{"compound": "ZrGe2O6", "space_group": "C222", "method": "mBJ", "harmonic mean of the directional hole effective masses [m₀]": 4.828}
{"compound": "TiNbN2", "space_group": "P4/mmm", "method": "PBE", "electronic DOS in a window of about ±0.2 eV centered on the Fermi energy [states/eV per atom]": 0.467, "Fermi-surface average of v_F [10⁵ m/s]": 7.604}
{"compound": "TiTa3Nb2C3", "space_group": "Cm", "system": "+1% biaxial strain in the (001) plane", "method": "PBEsol", "volume per atom [A^3/atom]": 14}
{"compound": "Zr3Sn3N8", "space_group": "R-3m", "method": "SevenNet-0 (machine-learned potential)", "wavenumber of the lowest-lying optical phonon at the Brillouin zone centre (negative if imaginary) [1/cm]": 93.34}
{"compound": "cubic PbHfO3", "space_group": "Pm-3m", "system": "at 6 GPa", "method": "PBE", "conduction-band effective mass [m₀]": 0.27}
{"compound": "MoAlN", "space_group": "P4/nmm", "method": "optB86b-vdW", "remark": "doubtful: it includes the strain energy of another functional's geometry", "formation energy from the elements [eV/atom]": -0.3}
{"compound": "ScGe2SbTe5", "space_group": "P3m1", "system": "+1.2% biaxial strain in the (0001) plane", "method": "rev-vdW-DF2", "volume per atom [A^3/atom]": 30}
{"compound": "InGaAl2P4", "space_group": "Pmm2", "method": "PBEsol", "volume per atom [A^3/atom]": 21}
{"compound": "Cd4S2SeTe", "space_group": "Pm", "method": "rev-vdW-DF2", "remark": "doubtful: it relaxed to a cell whose proportions differ from the given one's by over 8%", "formation energy from the elements [eV/atom]": -0.5}
{"compound": "tetragonal strontium titanium oxide", "space_group": "I4/mcm", "method": "PBEsol", "volume per atom [A^3/atom]": 12, "observed": "volume = 11.84 Å³/atom (diffraction)"}
{"compound": "AgYO2", "space_group": "P63/mmc", "method": "HSEsol", "calculated E_g (direct) [eV]": 4.363}
{"compound": "Pb3ZrTi2O9", "space_group": "Pmm2", "system": "+1.5% uniaxial strain along [100], other dimensions held", "method": "LDA", "E_strain [meV atom⁻¹]": 2.153, "σ (uniaxial, tension positive) [GPa]": 3.505}
{"compound": "Gd3Ir4As4", "space_group": "I-43m", "method": "PBE+U", "volume per atom [A^3/atom]": 21}
{"compound": "tetragonal hafnium dioxide", "system": "+0.75% biaxial strain in the (001) plane", "method": "LDA", "unit cell dimension a [Å]": 3.554, "cell parameter along the c axis [Å]": 5.059, "ρ_calc [g/cm3]": 10.94, "average nearest-neighbor distance ⟨d_NN⟩ [Å]": 2.058, "smallest first-neighbour distance of oxygen [Å]": 2.058, "longest O–X distance (X = first-shell neighbor) [Å]": 2.553, "observed": "unstrained HfO2 (tetragonal, P42/nmc): density = 10 g/cm³"}
{"compound": "Sr2Pd4As2SbP", "space_group": "P4mm", "system": "+0.8% biaxial strain in the (100) plane", "method": "PBEsol", "electronic DOS in a window of about ±0.2 eV centered on the Fermi energy [states/eV per atom]": 0.434, "E_strain [meV atom⁻¹]": 1.228, "mean in-plane stress (negative in compression) [GPa]": 1.244}
{"compound": "Al4Se3S", "space_group": "P3m1", "method": "GW (G0W0@PBE)", "calculated band gap E_g [eV]": 2.0}